Computed values

DFT (r2SCAN) predicts that orthorhombic CaTaN₂ (Pnma) has a net spin moment of 0.00 μB per atom.
an optimally tuned hybrid (PBE-based, with a spin-orbit correction) gives cubic HgSc₂S₄ (Fd3̄m) a computed lowest direct band gap minus fundamental band gap from the optimally tuned hybrid of 0.00 eV.
r2SCAN+rVV10 predicts that inverse perovskite La₃SnN has a ΔHf of -1.19 eV atom⁻¹.
DFT-PBEsol predicts that tetragonal Ta₄Rh₉Pt₇ (P4/mmm) has a volume per atom of 14.6 Å³/atom.
DFT (r2SCAN) gives orthorhombic KBTeO₅ (Pna2₁) a volume per atom of 12.1 Å³/atom.
r2SCAN+rVV10 gives orthorhombic NaNd₁₂Te₁₄ (Pmma) (no spin) a volume per atom of 33.1 Å³/atom.
r2SCAN+rVV10 predicts that hexagonal ordered TlIn₀.₇₅Al₀.₂₅S₂ (P6₃/mmc) has a density of 6.54 g/cm^3, an energy relative to competing phases of 33 meV/atom and a cohesive energy of 3.62 eV atom⁻¹.
DFT (r2SCAN) gives the tetragonal WPt₄ (1 1 0) surface (I4/m) a WF of 5.01 eV.
DFT (r2SCAN) gives Ni2Pd4Cu3In3 (P4/mmm) a volume per atom of 14.6 Å³/atom.
r2SCAN+rVV10 gives tetragonal CaY₁₄HfON₁₅ (P4mm) a ΔHf of -2.10 eV atom⁻¹.
r2SCAN+rVV10 predicts that rhombohedral ZrB (R3̄m) has a modulus of rigidity of 95 GPa and a Young's modulus of 237 GPa.
r2SCAN+rVV10 predicts that tetragonal CsBaTa₃Ru₈In₂Sn₅ (P4̄m2) (remark: the magnetic order is undecided) has a net spin moment of 0.01 μB per atom.
DFT (r2SCAN) predicts that the orthorhombic LaCoGe₂ (1 3 0) surface (Cmcm) has a surface energy γ of 1.24 J/m2.
DFT (r2SCAN) gives orthorhombic CsLaNb₂O₇ (Pmc2₁) a bulk modulus B of 74 GPa.
DFT (r2SCAN) gives tetragonal Pr₂O₂Te (I4/mmm) a density of 6.68 g/cm^3 and an energy relative to competing phases of -183 meV/atom.
DFT (r2SCAN) gives hexagonal SrSi₄O₉ (P6̄c2) a ΔHf of -3.08 eV atom⁻¹.
rev-vdW-DF2 gives triclinic TlGa₈Br₈Cl₇ (P1) a volume per atom of 30.5 Å³/atom.
DFT (r2SCAN) predicts that Ni5Cu8Te2 (Amm2) has a volume per atom of 13.1 Å³/atom.
hybrid DFT (HSE06) predicts that Be2GeSiP4 (I-4) has a computed lowest direct bandgap of 1.91 eV, a density of 2.97 g/cm^3 and an energy relative to competing phases of 1 meV/atom.
hybrid DFT (HSE06) predicts that trigonal CaMg₂N₂ (P3̄m1) has a computed bandgap of 3.27 eV. When it is measured, the band gap is 3.2 eV (trigonal P-3m1, powder, 300 K, diffuse reflectance).
DFT (r2SCAN) predicts that tetragonal Sr₅Co₂N₄ (P4/ncc) has a net spin moment of 0.00 μB per atom.
r2SCAN+rVV10 predicts that Rh9As8 (Fm-3m) has a density of 8.14 g/cm^3, a cohesive energy of 4.83 eV atom⁻¹ and a N(EF) of 0.748 per eV per atom.
hybrid DFT (HSE06) gives cubic CaIn₂O₄ (Fd3̄m) a volume per atom of 14.2 Å³/atom.
DFT (r2SCAN) gives tetragonal LaRuOsSi₂ (I4̄m2) a mean linear thermal expansion coefficient at room temperature within the full quasi-harmonic approximation (r2SCAN) of 7.5 ×10⁻⁶ K⁻¹, a fraction of the positive contribution to thermal expansion canceled by modes with negative Grüneisen parameters at room temperature (r2SCAN) of 0.00 %, a min. directional CLTE (r2SCAN, 300 K) of 4.7 ×10⁻⁶ K⁻¹ and a maximum directional CTE α_max (r2SCAN, 300 K) of 12.0 ×10⁻⁶ K⁻¹.
r2SCAN+rVV10 gives rhombohedral RbNi₃In₄ (R3̄m) a density of 6.84 g/cm^3, an energy relative to competing phases of 18 meV/atom, a cohesive energy of 3.47 eV atom⁻¹ and a N(EF) of 0.65 per eV per atom.
DFT (r2SCAN) predicts that the (10-14) surface of Eu2BeSi3 (P63/mmc) (remark: on (10−14), C next to Eu, H to Be and Eu) has a ΔE‡_diss(CH₄*, r²SCAN) of 0.93 eV, an Ea(CH₄(g) dissociative adsorption, r2SCAN) of 0.74 eV, a final-state energy for CH₄ dissociation onto adjacent sites (r2SCAN) of 0.21 eV and a CH₄ dissociation TS energy (r2SCAN) of 0.74 eV.
hybrid DFT (HSE06) gives monoclinic InGa₂O₃N (C2/m) a volume per atom of 11.6 Å³/atom.
r2SCAN+U predicts that alpha-VO(SO₄) (P4/n) has a ΔHf of -1.91 eV atom⁻¹. In the lab, VO(SO4) (phase not stated) shows a formation enthalpy of -1309 kJ/mol (298 K).
HSEsol gives monoclinic C₃H₆B₅P₅O₂₀ (P2₁) a computed lowest direct bandgap of 6.80 eV, a density of 2.49 g/cm^3 and an energy relative to competing phases of 35 meV/atom.
r2SCAN+rVV10 predicts that Mg4ZnSe5 (R3m) has a bulk modulus B of 53 GPa.
r2SCAN+U predicts that 2H delafossite CuAlO₂ has a bulk modulus B of 185 GPa. Experiment gives CuAlO2 (R-3m) a bulk modulus of 200 GPa (high-pressure X-ray diffraction).
DD-r2SCANH with spin-orbit coupling predicts that orthorhombic TaVO₅ (Pnma) has a bandgap difference (lowest direct − fundamental, DD-r2SCANH) of 0.02 eV.